Computed values

Formula & Space group & experiment & Theory & Remark & Result \\
\hline
Ti$_{5}$CrMn$_{6}$ & Immm, No. 71 & - & MACE-MPA-0 (machine-learned potential) & - & bulk elastic modulus 175 GPa \\
ordered In$_{0.5}$Ga$_{0.5}$N & R$\bar{3}$m, No. 166 & In0.5Ga0.5N (alloy, wurtzite, P63mc): band gap = 1.75 eV (film, 295 K, optical absorption) & WC & - & calculated minimum direct energy gap 0.571 eV \\
SrAu$_{2}$GeO$_{4}$ & I222, No. 23 & - & HSE06 & - & lattice parameter along the a axis 5.715 Å; b-axis lattice constant 6.617 Å; unit-cell edge length c 7.185 Å; ρ 7.556 g/cm3; average nearest-neighbor distance 1.943 Å; min. Au–1NN distance 2.055 Å \\
palmierite-type Ba3Nb2O8 & R-3m & - & LDA & doubtful: it includes the strain energy of another functional's geometry & formation enthalpy -3.31 eV per atom \\